crystal  space group  method  remark  result  experiment
UW7Sb16O48  P1  r2SCANh  -  volume 14 Å³/atom  -
GdNiO₃ (gadolinium nickel oxide)  Pnma  r2SCAN+U  the magnetic order is undecided  net magnetic moment 1.6 μB/atom  saturation moment per atom = 1.5 μB (powder, in a saturating field, 2 K, magnetization to 14 T)
Pr2Pt6Ga  P63/mmc  DFT (r2SCAN)  4f moments left out  net magnetic moment 0.0 μB/atom  -
cubic pyrochlore Ta₂Pb₂O₇(211) slab  -  r2SCAN+rVV10  -  surface energy 0.9 J/m2  -